Calculated properties

Task: estimate the OFR2 result for CrB-type niobium monoboride (-1.6% biaxial strain in the (001) plane).
Answer: V/N 11.0 Å3/atom
Experimentally, unstrained NbB (Cmcm) has a volume of 11.39 Å³/atom (diffraction).

Task: estimate the WC result for MgBaNF in P4/nmm (remark: doubtful: it includes the strain energy of another functional's geometry).
Answer: formation energy from the elements -1.85 eV/atom

Q: What does MS-B86bl give for NaRb2AsBr2Cl4 in I4/mmm?
A: The formation energy from the elements is -1.34 eV/atom.

Q: What does PET-OMat-S (machine-learned potential) give for RhW in Pmma (+1.2% biaxial strain in the (010) plane) (remark: without LO-TO splitting)?
A: The ω_max(Γ) is 196 cm^-1.

Q: What does AK13 give for ordered MgSn2TeS0.5Se1.5 in Cm?
A: The directionally averaged hole effective mass (harmonic mean) is 0.157 mₑ.

Task: estimate the N12 result for Ti6C5 in C2/m.
Answer: V/N 10.6 Å3/atom

Task: estimate the r²SCAN result for CdHgZn2S4 in R3m (-1.5% uniaxial strain along [11-20]) (remark: without LO-TO splitting).
Answer: ω_max(Γ) 335 cm^-1

Q: What does PET-OMAD-S (machine-learned potential) give for B2Al3P3Sb2 in R3m?
A: The V/N is 19.4 Å3/atom.

Task: estimate the r²SCAN+rVV10 result for Sn2WS2Se4 in P3m1.
Answer: elastic tensor component C33 34.01 GPa, elastic tensor component C44 10.31 GPa and Poisson's ratio (Hill) 0.242

Task: estimate the rSCAN result for Mg3ZnO4 in R-3m.
Answer: V/N 9.3 Å3/atom

Task: estimate the TM result for AlTiW2 in P42/mmc.
Answer: DOS near EF (about ±0.2 eV) 1.063 states/eV per atom

Task: estimate the GGA-PBEsol result for ZnFrI3 in P63/mmc.
Answer: bulk elastic modulus 13 GPa

Task: estimate the AM05 result for Ca3Pd2 in Immm (on the lattice of Ca3Ag2).
Answer: DOS near EF (about ±0.2 eV) 0.553 states/eV per atom

Task: estimate the r²SCAN result for lanthanum indate in R-3c.
Answer: density 7.118 g/cm3, mean NN distance 2.189 Å, lattice parameter along the a axis 5.892 Å, unit cell dimension c 14.05 Å and In–neighbour distance averaged over the 6 closest atoms 2.151 Å

Q: What does HSE give for Zr2O in P-31m?
A: The DOS near EF (about ±0.2 eV) is 0.256 states/eV per atom.

Q: What does r²SCAN give for Mo2CaO4 in I41/amd?
A: The maximum local spin moment is 1.676 μ_B.